{"compound": "Al₄La", "space_group": "I4/mmm", "method": "LDA", "cell volume per atom [A^3/atom]": 20.3}
{"compound": "PbSnSeS", "space_group": "Pmm2", "system": "+1% biaxial strain in the (100) plane", "method": "r2SCAN", "lattice parameter along the a axis [Å]": 4.183, "unit-cell edge length b [Å]": 6.081, "lattice constant c [Å]": 8.735, "mass per unit volume [g/cc]": 6.531, "mean NN distance [Å]": 2.870, "minimum distance from Sn to its nearest neighbors [Å]": 2.717}
{"compound": "LaCd₂SnGe", "space_group": "I4mm", "method": "PBEsol", "density of states within about 0.2 eV of the Fermi energy [states/eV per atom]": 0.345, "intraband plasma frequency ω_p (isotropic average) [eV]": 4.574, "free-carrier plasma energy in the ab plane [eV]": 4.052, "Drude ħω_p (c-axis component) [eV]": 5.470, "direction-averaged ρλ [10⁻¹⁶ Ω m²]": 18.76, "ρλ figure of merit for basal-plane transport [10⁻¹⁶ Ω m²]": 21.59}
{"compound": "BIn₃N₃P", "space_group": "Amm2", "method": "r2SCAN", "enthalpy of formation [eV per atom]": -0.10}
{"compound": "beta-SrCN₂", "method": "PBEsol", "electron effective mass [m0]": 0.58}
{"compound": "Mo3WN4", "space_group": "P-6m2", "method": "PET-OMat-S (machine-learned potential)", "remark": "without LO-TO splitting", "highest Γ-point phonon frequency [cm^-1]": 602}
{"compound": "Ba₅Sb₂OS", "space_group": "P4/mmm", "method": "MACE-MPA-0 (machine-learned potential)", "cell volume per atom [A^3/atom]": 37.4}
{"compound": "La₂Co₄Ge₃As", "space_group": "Amm2", "method": "MACE-MPA-0 (machine-learned potential)", "remark": "without LO-TO splitting", "highest Γ-point phonon frequency [cm^-1]": 257}
{"compound": "Hf₃NbRu₂Zn₂", "space_group": "I4mm", "method": "r²SCAN+SOC", "cell volume per atom [A^3/atom]": 16.9}
{"compound": "In3Ga4P7", "space_group": "R3m", "system": "on the lattice of In3Ga4As7", "method": "HSE06", "calculated bandgap [eV]": 0.98}
{"compound": "GaNbO4", "space_group": "F-43m", "system": "+1.5% uniaxial strain along [110], other dimensions held", "method": "HSE06", "calculated bandgap [eV]": 6.53}
{"compound": "Zr₂PSe₂", "space_group": "C2/m", "method": "rVV10", "cell volume per atom [A^3/atom]": 22.9}
{"compound": "Hf₂AgNi₃Al₂", "space_group": "P4̄m2", "method": "PET-OMat-S (machine-learned potential)", "remark": "doubtful: the cell is unstable against strain in DFT", "elastic modulus C11 [GPa]": 193.1, "elastic modulus C12 [GPa]": 121.3, "elastic modulus C13 [GPa]": 135.0, "elastic modulus C33 [GPa]": 173.0, "elastic modulus C44 [GPa]": -11.24}
{"compound": "YAlWS6", "space_group": "P312", "method": "r2SCAN", "cell volume per atom [A^3/atom]": 21.4}
{"compound": "Cu2Sb-type MnAlGe", "space_group": "P4/nmm", "system": "at 15 GPa", "method": "PET-OMat-S (machine-learned potential)", "cell volume per atom [A^3/atom]": 13.4, "experiment": "MnAlGe (P4/nmm) at ambient pressure: volume 15.15 Å³/atom (diffraction)"}
{"compound": "SiSn", "space_group": "P4̄m2", "method": "r2SCAN", "mass per unit volume [g/cc]": 4.508, "mean NN distance [Å]": 2.547, "lattice parameter along the a axis [Å]": 4.222, "lattice constant c [Å]": 12.13, "⟨d⟩ from the Sn site to its 4 NNs [Å]": 2.680}
{"compound": "Ta₄Cu₃AgAl₄", "space_group": "P2/m", "method": "MACE-MPA-0 (machine-learned potential)", "cell volume per atom [A^3/atom]": 14.9}
{"compound": "La₂AgCuSi₂", "space_group": "P6̄m2", "method": "r2SCAN", "density of states within about 0.2 eV of the Fermi energy [states/eV per atom]": 0.379, "intraband plasma frequency ω_p (isotropic average) [eV]": 2.096, "free-carrier plasma energy in the ab plane [eV]": 2.500, "direction-averaged ρλ [10⁻¹⁶ Ω m²]": 49.23, "ρλ figure of merit for basal-plane transport [10⁻¹⁶ Ω m²]": 35.99}
{"compound": "YLuHgO₂", "space_group": "I4mm", "system": "constrained to the YLuAgO₂ lattice", "method": "r2SCAN", "calculated bandgap [eV]": 0.00}
{"compound": "TaPt₅", "space_group": "Cmmm", "method": "r2SCAN", "calculated bandgap [eV]": 0.00}
{"compound": "α-PbO2-type CaCl₂", "method": "PET-OMAD-S (machine-learned potential)", "bulk elastic modulus [GPa]": 30}
{"compound": "MgV2O6", "space_group": "C2/m", "system": "-2.4% uniaxial strain along [100]", "method": "evGW0@r²SCAN", "remark": "doubtful: a label or description may not fit the structure that was computed", "calculated bandgap [eV]": 5.46}
{"compound": "Ca₂Nb₂O₇", "space_group": "Cmc2₁", "method": "SevenNet-0 (machine-learned potential)", "enthalpy of formation [eV per atom]": -2.87, "experiment": "Ca2Nb2O7 (P21): formation enthalpy -3346 kJ/mol (298.15 K)"}
{"compound": "hexagonal La₂O₃", "system": "+1.8% [11̄00]/[0001] shear strain", "method": "PET-MAD-S 1.6 (machine-learned potential)", "strain energy per atom [meV per atom]": 0.840, "τ_shear [GPa]": 0.908}